First-principles data

CsCl-type MnPd by r2SCAN (remark: not the ground state; without LO-TO splitting) → maximum zone-center phonon frequency (no LO-TO splitting) 204 cm-1
CuPt-ordered Ga₀.₅Al₀.₅As (space group R3m), -4.5% uniaxial strain along [0001] by PBEsol (remark: without LO-TO splitting) → maximum zone-center phonon frequency (no LO-TO splitting) 378 cm-1
1T-TaSe2 (space group P-3m1), -2.25% biaxial strain in the (0001) plane by PBE+D3(BJ) (remark: without LO-TO splitting) → maximum zone-center phonon frequency (no LO-TO splitting) 277 cm-1
ClI₂K₃ (space group P-3m1), -1.2% biaxial strain in the (11-20) plane by PBEsol (remark: without LO-TO splitting) → maximum zone-center phonon frequency (no LO-TO splitting) 153 cm-1
Au₃KO₂ (space group P-3m1), on the lattice of RbAu3O2 by PBE (remark: without LO-TO splitting) → maximum zone-center phonon frequency (no LO-TO splitting) 526 cm-1
GeSSe (space group P3m1) by r2SCAN+D3(BJ)-ATM (remark: without LO-TO splitting) → maximum zone-center phonon frequency (no LO-TO splitting) 364 cm-1
zinc-blende ZnS (space group F-43m), -1% biaxial strain in the (111) plane by PET-OMAD-S+D3(BJ) (machine-learned potential) (remark: without LO-TO splitting) → maximum zone-center phonon frequency (no LO-TO splitting) 300 cm-1; vs experiment: unstrained ZnS (F-43m): highest zone-centre phonon 278 cm⁻¹ (at 16 K, by Raman scattering)
diamond-cubic germanium (space group Fd-3m) by Tersoff (force field) (remark: without LO-TO splitting) → maximum zone-center phonon frequency (no LO-TO splitting) 330 cm-1; vs experiment: highest zone-centre phonon 300 cm⁻¹ (at room temperature, by Raman spectroscopy, on intrinsic Ge)